According to GGA-PBE, lutetium scandium titanium oxide (LuScTi2O7) (C2, monoclinic) (remark: doubtful: it includes the strain energy of another functional's geometry) has a ΔE_f of -3.30 eV atom⁻¹.
At the GGA-PBEsol level, Co2PtNi intermetallic (Pmmm, orthorhombic) shows a ΔE_f of -0.03 eV atom⁻¹.
At the GGA-PBEsol level, CoWP (Pnma) shows a ΔE_f of -0.54 eV atom⁻¹.
According to PET-MAD-S 1.6 (machine-learned potential), gallium aluminum antimonide (Ga5AlSb6) (Cm, monoclinic) has a ΔE_f of -0.24 eV atom⁻¹.
At the PET-OMAD-S (machine-learned potential) level, Sb4As3Br3 (C2/m, monoclinic) (remark: doubtful: it includes the strain energy of another functional's geometry) shows a ΔE_f of -0.19 eV atom⁻¹.
According to SevenNet-0 (machine-learned potential), Hf2NbZr3Zn6 (Cmm2) has a ΔE_f of -0.15 eV atom⁻¹.
At the GGA-PBEsol level, Li4SO3 (P3m1, trigonal) shows a ΔE_f of -1.28 eV atom⁻¹.
At the PET-OMat-S (machine-learned potential) level, Pb4Si5Ge3 (P3m1) shows a ΔE_f of 0.34 eV atom⁻¹.
According to GGA-PBEsol, PtSn4 intermetallic (Ccce, orthorhombic) has a ΔE_f of -0.33 eV atom⁻¹.
According to GGA-PBE, a 2D slab of Mo3TaSe5S3 (remark: doubtful: it includes the strain energy of another functional's geometry) has a ΔE_f of -0.77 eV atom⁻¹.
At the r²SCAN+rVV10 level, Sb8Se5S7 (Pm) (remark: doubtful: it includes the strain energy of another functional's geometry) shows a ΔE_f of -0.33 eV atom⁻¹.
According to GGA-PBE, MgCuAl2 intermetallic (Cmcm, orthorhombic) (remark: doubtful: it includes the strain energy of another functional's geometry) has a ΔE_f of -0.18 eV atom⁻¹. In experiments on it, the formation enthalpy is -63.22 kJ/mol.
At the revPBE level, tantalum niobium oxide (TaNbO5) (P2/m, monoclinic) shows a ΔE_f of -2.59 eV atom⁻¹.
At the PBE+D3(BJ) level, Al3Ga2P2As3 (Cm, monoclinic) (remark: doubtful: it includes the strain energy of another functional's geometry) shows a ΔE_f of -0.43 eV atom⁻¹.
According to PET-OMat-S (machine-learned potential), iridium nickel silicide (IrNiSi2) (Pmc21, orthorhombic) has a ΔE_f of -0.58 eV atom⁻¹.
According to PBE+D3(BJ), PbSb2O6-type calcium metaantimonate (remark: doubtful: it includes the strain energy of another functional's geometry) has a ΔE_f of -1.74 eV atom⁻¹.
At the r²SCAN level, ZrSnMgSrO6 (I-4, tetragonal) shows a ΔE_f of -2.83 eV atom⁻¹.
At the GGA-PBEsol level, 2H-zinc(II) sulfide (remark: doubtful: it includes the strain energy of another functional's geometry) shows a ΔE_f of -0.75 eV atom⁻¹. Measurements on ZnS (F-43m) find a formation enthalpy of -206.1 kJ/mol.
At the PW91 level, scandium indium aluminum nitride (ScInAlN3) (P3m1, trigonal) (remark: doubtful: it includes the strain energy of another functional's geometry) shows a ΔE_f of -1.07 eV atom⁻¹.
According to PET-OMAD-S (machine-learned potential), RuCu intermetallic (R-3m, rhombohedral) has a ΔE_f of 0.30 eV atom⁻¹.
At the PET-OMat-S (machine-learned potential) level, SiGe5C6 (P31m, trigonal) shows a ΔE_f of 0.27 eV atom⁻¹.
At the r²SCAN+rVV10 level, clausthalite (lead monoselenide) (remark: doubtful: it includes the strain energy of another functional's geometry) shows a ΔE_f of -0.67 eV atom⁻¹. Measurements on PbSe (Fm-3m) find a formation enthalpy of -102.9 kJ/mol (298 K).
At the r²SCAN level, Nb3SbO10 (Cm, monoclinic) (remark: doubtful: it includes the strain energy of another functional's geometry) shows a ΔE_f of -2.50 eV atom⁻¹.
At the MACE-MPA-0 (machine-learned potential) level, hafnium digermanide (Cmcm, orthorhombic) shows a ΔE_f of -0.50 eV atom⁻¹.